[HSE12s] Hf2CrAuC (space group P4/mmm), at 4 GPa: calculated band gap = 0.00 eV
[TASK] rock-salt calcium monoselenide, +1% uniaxial strain parallel to [111]: calculated band gap = 3.48 eV; vs experiment: unstrained CaSe (Fm-3m): band gap 3.85 eV
[r2SCAN+SOC] Ag2BiAsO6 (space group C2), +2.4% uniaxial strain parallel to [100]: calculated band gap = 0.00 eV
[GW (G0W0 from PBEsol)] CdI2-type titanium(IV) telluride, +4.5% [1-100]/[0001] shear strain: calculated band gap = 0.00 eV; vs experiment: unstrained TiTe2 (P-3m1): band gap 0 eV (metallic, no gap)
[HISS] PdNi2Al (space group P4/mmm) (remark: doubtful: the cell isn't fully relaxed): calculated band gap = 0.00 eV
[optPBE-vdW] Ti3Cu3SiGe2 (space group P-62m): calculated band gap = 0.00 eV
[HSE06] FrInTe2 (space group P6_3/mmc): calculated band gap = 1.09 eV
[LDA] Li2H6SO3 (space group Amm2): calculated band gap = 2.93 eV
[r2SCAN+D3(BJ)] HfTe2 (hafnium(IV) telluride) (space group P6_3mc): calculated band gap = 0.00 eV
[PBEsol] CsLi2Sb (space group Pmmn): calculated band gap = 0.87 eV
[HISS] GaBiO4 (space group Cmmm), +4.5% [100]/[001] shear strain: calculated band gap = 2.41 eV
[HSE06] ordered Mg0.4Zn0.6Se (space group R3m): calculated band gap = 2.67 eV
[HSE06] BaScCuTe3 (space group Cmcm): calculated band gap = 0.93 eV
[DD-r2SCANH+SOC] BeCd2Te3 (space group P3m1): calculated band gap = 1.94 eV
[AM05] SrCaNi2Zn (space group Imm2): calculated band gap = 0.00 eV
[WC] Sc2Se2Te (space group Immm), biaxial ε∥ = +0.5%, (100) plane: calculated band gap = 0.63 eV